As measured, unstrained AgInSe2 (I-42d) has a volume of 27.00 Å³/atom (diffraction). According to DFT (PBEsol), AgInSe2 (space group R-3m, no. 166) ((11-20)-plane biaxial strain: -0.75%) has a mean atomic volume of 21.5 Å^3/atom. When AgGaSe2 (I-42d) at ambient pressure is measured, the volume is 24.26 Å³/atom (diffraction). At the DFT-LDA level, chalcopyrite AgGaSe2 (P = 6 GPa) shows a mean atomic volume of 22.0 Å^3/atom. According to MS2, Si4C3Ge (space group P-43m, no. 215) (P = 8 GPa) has a mean atomic volume of 12.2 Å^3/atom. According to DFT (PBEsol), Ti2ZnGe3 (space group Amm2, no. 38) ((100)-plane biaxial strain: -2%) has a mean atomic volume of 14.9 Å^3/atom.